DFT results

Formula	Symmetry	measured	Method	Volume [Å3/atom]
Cd2AsCl2	P21/c	volume = 25.63 Å³/atom (diffraction)	r2SCAN+rVV10	25.5
SrRhH8	I4mm	-	r2SCAN meta-GGA	9.6
Na2CuP	P63/mmc	Na2CuP (Cmcm): volume = 20.05 Å³/atom (diffraction)	r2SCAN+rVV10	17.8
YNi3ZnAl	P2/m	-	r2SCAN meta-GGA	14.5
Hf2VMo3	R-3m	-	GGA-PBE	17.6
V4AlC3 MAX phase	P63/mmc	-	r2SCAN meta-GGA	10.4
AgCu2TaTe4	P-42m	-	r2SCAN+D3	27.6
LiSbO2	C2/c	-	r2SCAN+rVV10	13.7
Sr2CaGeH2	Cmcm	-	r2SCANh	23.8
Ca2HIO6	P1	-	r2SCAN meta-GGA	13.8
cadmium metaborate	C2/c	-	r2SCAN+rVV10	10.4
LuMg2TaN4	C2/c	-	r2SCAN meta-GGA	11.2